We ran DFT-HSE06 on alpha-cristobalite SiO2(100) surface in P41212 (5.0 Å thick film) and found that its computed smallest direct gap is 7.567 eV. In the lab, bulk SiO2 (P42/mnm) shows an optical gap of 8.75 eV (single crystal, 290 K, optical absorption threshold).

When Cu2ClI in Pmc21 is calculated with DFT-PBE, the hole mass (harmonic mean over directions) is 0.634 m_e, the shear modulus (Hill average) is 12.27 GPa and the Young's modulus (Hill average) is 33.72 GPa.

When Fe2RbAs2(101) surface in I4/mmm (3.6 Å thick film) is calculated with DFT-PBEsol, the surface energy is 0.97 J/m².

We ran DFT-PBE on a Pb atom occupying an In lattice site in corundum-type In2O3 (1/12 substitution) and found that its substitution energy is 1.94 eV.

When Li2GeWO6 in R-3 is calculated with PET-OMAD-S (machine-learned potential), the shear modulus (Hill average) is 102.4 GPa, the Young's modulus (Hill average) is 253.0 GPa, the elastic constant C11 is 272.9 GPa, the elastic constant C12 is 53.18 GPa, the elastic constant C13 is 127.2 GPa and the elastic constant C33 is 301.6 GPa.

When a thin film exposing the (0001) face of IrRu2 (approximately 13 Å thick, {111} in cubic notation, with iron replacing the outermost ruthenium) is calculated with RPBE, the density of states within about 0.2 eV of the Fermi level is 1.202 states/eV per atom, the spin polarisation near the Fermi level is -32.25 % and the largest spin moment on one atom is 2.835 μB.

When the (001) surface of Ta3Ge5Si in C2 (13.5 Å film) is calculated with DFT-PBE, the mean distance to the nearest neighbour is 2.594 Å, the distance between the film's outermost nuclei is 12.14 Å and the shortest distance between two atoms is 2.534 Å.

We ran MACE-MPA-0 (machine-learned potential) on Cs4Ba5Na3 in Amm2 and found that its energy of formation is 0.13 eV per atom.

When CaSr(110) surface in P4/mmm (17.3 Å thick film) is calculated with r2SCAN+D4 (remark: doubtful: it includes the strain energy of another functional's geometry), the surface energy is 0.45 J/m².

When ZrHfYLi in P3m1 is calculated with DFT-PBE, the density of states within about 0.4 eV of the Fermi level is 1.131 states/eV per atom.

We ran DFT-PBEsol on the (100) surface of YCu2 in Imma (6.4 Å film) and found that its mean distance to the nearest neighbour is 2.572 Å, its distance between the film's outermost nuclei is 4.200 Å and its shortest distance between two atoms is 2.447 Å.

When MoTaCN(11-20) surface in P-6m2 (9.0 Å thick film) is calculated with DFT-PBEsol, the computed band gap is 0.00 eV.

When the (010) surface of orthorhombic PtSi in Pnma (3.6 Å film) is calculated with DFT-PBE, the mean distance to the nearest neighbour is 2.452 Å, the distance between the film's outermost nuclei is 2.667 Å and the shortest distance between two atoms is 2.452 Å.

When AlInB2O6 in R-3 is calculated with DFT-PBEsol, the hole mass (harmonic mean over directions) is 2.605 m_e, the shear modulus (Hill average) is 99.73 GPa, the Young's modulus (Hill average) is 254.8 GPa, the highest zone-centre vibration of the computed cell is 1244 cm⁻¹, the energy of mixing from InBO3 and AlBO3 in the R-3c structure is -6.996 meV/atom and the Poisson's ratio (Hill average) is 0.278.

We ran MACE-MPA-0 (machine-learned potential) on a neutral native Sn interstitial in SnSb2Te4 in R-3m (28-atom cell, chemical potentials of the pure elements) (remark: doubtful: it includes the strain energy of another functional's geometry) and found that its defect formation energy is 1.22 eV.

We ran DFT-PBEsol on MoWN(100) surface in I-4m2 (8.5 Å thick film) and found that its work function is 4.13 eV.